Computed values

r²SCAN run on hexagonal nickel monoselenide (space group P6₃/mmc) finished: bulk modulus = 125 GPa
PBEsol run on tetragonal MgZnO₂ (space group P4/mmm), +1.2% biaxial strain in the (001) plane finished: longitudinal speed of sound in a polycrystal = 7.390 km/s, transverse speed of sound in a polycrystal = 4.188 km/s, elastic Debye temperature = 650.7 K
PBEsol run on Na2Te (space group Fm-3m) finished: hole mass (harmonic mean over directions) = 0.622 m_e
PBEsol run on cubic C (carbon) (space group Fd3̄m), at 4 GPa (remark: without LO-TO splitting) finished: highest zone-center phonon frequency = 1321 cm⁻¹ [expt.: C (diamond, Fd-3m) at ambient pressure: highest zone-centre phonon = 1331 cm⁻¹ (Raman)]
r²SCAN run on calcium dicarbide-I finished: lattice constant a = 3.872 Å, lattice constant c = 6.406 Å, density = 2.216 g/cm³, mean distance to the nearest neighbour = 1.695 Å, shortest distance from C to its first shell of neighbours = 1.254 Å, longest distance from C to its first shell of neighbours = 1.254 Å [expt.: a = 3.87, c = 6.37 Å (C11 tetragonal), density = 2.2 g/cm³ (tetragonal)]
PBEsol run on tetragonal Ga₂AlPSb₂ (space group I4̄m2) finished: hole mass (harmonic mean over directions) = 0.111 m_e, shear modulus (Hill average) = 34.23 GPa, Young's modulus (Hill average) = 86.29 GPa, elastic constant C11 = 112.0 GPa, elastic constant C12 = 22.86 GPa
AM05 run on wurtzite InP (space group P63mc) finished: hole mass (harmonic mean over directions) = 0.151 m_e [expt.: InP (P63mc): hole mass = 0.25 m_e (nanostructure, in the basal plane, magneto-photoluminescence up to 29 T)]
MACE-MPA-0 (machine-learned potential) run on tetragonal HfTiNbN₃ (space group I4mm) finished: shear modulus (Hill average) = 109.8 GPa, Young's modulus (Hill average) = 290.0 GPa, elastic constant C11 = 461.3 GPa, elastic constant C12 = 255.1 GPa, elastic constant C13 = 162.1 GPa, elastic constant C33 = 379.3 GPa